First-principles data

Within HSE, Zr<sub>3</sub>Ti<sub>3</sub>Ge<sub>2</sub>Si (P-62m) is found to have a volume of 17.8 Å3/atom. ordered Sn<sub>0.5</sub>Ge<sub>0.5</sub>O<sub>2</sub> (Cmmm) ((001)-plane biaxial strain: +1.5%) was studied in PBEsol+SOC, where its theoretical E<sub>g</sub> (direct) equals 0.863 eV. Within r²SCAN+SOC, NiSn (P6<sub>3</sub>/mmc) (-0.75% axial strain in the [0001] direction) is found to have a density of states within about 0.2 eV of the Fermi energy of 0.492 states/eV per atom and a ⟨v<sub>F</sub>⟩ of 7.442 10⁵ m/s. NaBa2AgBr6 (R3) was studied in r²SCAN+D3(BJ)-ATM, where its volume equals 33.9 Å3/atom. Within TM, Cd4SeS2Te (Pm) is found to have a volume of 28.1 Å3/atom. In<sub>2</sub>Al<sub>2</sub>PBi<sub>3</sub> (R3m) was studied in r²SCAN+D3(BJ), where its enthalpy of formation equals -0.04 eV atom⁻¹. Pd3Si2 (R-3m) (+2.4% biaxial strain in the (0001) plane) was studied in MACE-MPA-0 (machine-learned potential) (remark: without LO-TO splitting), where its highest-frequency Γ mode without LO–TO splitting equals 312 cm^-1. SrGa4O7 (C2/c) was studied in r²SCAN, where its static relative permittivity equals 9.5. Sr<sub>4</sub>CdSnP<sub>2</sub>As<sub>2</sub> (Pm) was studied in HSE, where its volume equals 30.8 Å3/atom. Within B3LYP+SOC, SbS<sub>2</sub> (C2/m) is found to have a theoretical E<sub>g</sub> of 2.17 eV. MoTa<sub>4</sub>NbC<sub>6</sub> (P3m1) was studied in rSCAN, where its volume equals 11.0 Å3/atom. ZnO (R3m) was studied in r²SCAN, where its enthalpy of formation equals -1.63 eV atom⁻¹. When ZnO (wurtzite, P63mc) is measured, the formation enthalpy is -350.5 kJ/mol, or -1.816 eV/atom (298.15 K). PdCu<sub>2</sub> (C2/m) (-1.2% axial strain in the [100] direction) was studied in r²SCAN, where its longest Cu–neighbour distance in the first coordination sphere equals 2.714 Å and its mean transverse strain ε<sub>trans</sub> equals 0.511 %. PtNi<sub>3</sub> (R-3m) (shear strain of +1.5% between the [1-100] and [0001] directions) was studied in HSE, where its theoretical E<sub>g</sub> equals 0.00 eV. SnNBr (P4/nmm) was studied in MGGAC (remark: doubtful), where its density of states within about 0.2 eV of the Fermi energy equals 0.350 states/eV per atom. Y<sub>2</sub>PtAg (Fm-3m) was studied in optPBE-vdW, where its enthalpy of formation equals -0.84 eV atom⁻¹. NbMoGe<sub>4</sub> (C2/m) was studied in GGA-PBEsol (remark: without LO-TO splitting), where its highest-frequency Γ mode without LO–TO splitting equals 253 cm^-1. ordered In<sub>0.4</sub>Ga<sub>0.2</sub>Al<sub>0.4</sub>Sb (R3m) was studied in PET-MAD-S 1.6 (machine-learned potential), where its G<sub>Hill</sub> equals 23.58 GPa, its isotropic Young's modulus in the Voigt–Reuss–Hill (VRH) scheme equals 60.49 GPa, its elastic modulus C<sub>11</sub> equals 81.64 GPa, its elastic modulus C<sub>12</sub> equals 30.22 GPa, its elastic modulus C<sub>13</sub> equals 25.65 GPa and its elastic modulus C<sub>33</sub> equals 90.62 GPa. In<sub>2</sub>BAs<sub>2</sub>Sb (Imm2) was studied in HISS+SOC, where its theoretical E<sub>g</sub> equals 0.96 eV. Nb3Ru (Fm-3m) (at 10 GPa) was studied in AM05, where its density of states within about 0.2 eV of the Fermi energy equals 0.514 states/eV per atom and its ⟨v<sub>F</sub>⟩ equals 5.823 10⁵ m/s. Within GGA-PBEsol, In<sub>3</sub>Ga<sub>3</sub>Sb<sub>2</sub>As<sub>2</sub>P<sub>2</sub> (Cm) is found to have a volume of 26.2 Å3/atom. Within SG4, KTlI2 (R3m) (+1.5% uniaxial strain along [11-20]) is found to have an E(ε) − E(0) of 0.269 meV per atom and a uniaxial normal stress (compression negative) of 0.137 GPa. aluminum orthoarsenate (I-4) was studied in GGA-PBEsol, where its bulk modulus B<sub>0</sub> equals 22 GPa. When AlAsO4 (low-quartz type, P3121) is measured, the bulk modulus is 36 GPa (single crystal, single-crystal X-ray diffraction in diamond-anvil cell). La<sub>2</sub>AsTe (P4/mmm) was studied in GGA-PBEsol, where its bulk resistivity × MFP, directional mean equals 21.30 10⁻¹⁶ Ω m², its in-plane ρλ product equals 21.01 10⁻¹⁶ Ω m², its ρ<sub>0λ</sub> along c equals 21.93 10⁻¹⁶ Ω m², its Poisson's ratio (Hill) equals 0.274, its isotropic aggregate V<sub>P</sub> equals 4.214 km s⁻¹ and its polycrystalline shear wave velocity equals 2.353 km s⁻¹. Within LDA, Nb<sub>2</sub>V<sub>3</sub>Fe (R-3m) is found to have a density of states within about 0.2 eV of the Fermi energy of 0.992 states/eV per atom. Ba2MgPd (R3m) was studied in SCAN, where its enthalpy of formation equals -0.40 eV atom⁻¹. Within GGA-PBEsol, CaOsRuO<sub>6</sub> (P312) (remark: doubtful) is found to have a volume of 12.6 Å3/atom. Within PET-OMAD-S (machine-learned potential), Zn3WN4 (I-42m) is found to have a bulk modulus B<sub>0</sub> of 156 GPa. AuZn2Ga (R3m) was studied in r²SCAN+SOC (remark: doubtful), where its ⟨v<sub>F</sub>⟩ equals 11.94 10⁵ m/s. Within HSE, ordered Cd<sub>0.6</sub>Mg<sub>0.4</sub>S<sub>0.2</sub>Te<sub>0.8</sub> (R3m) is found to have a volume of 32.5 Å3/atom. Within r²SCAN, La<sub>6</sub>Sc<sub>2</sub>SO (Fm-3m) is found to have an enthalpy of formation of -1.01 eV atom⁻¹. Within GAM, ordered Sn<sub>0.8</sub>Ge<sub>0.2</sub>Se (R-3m) is found to have a volume of 29.4 Å3/atom.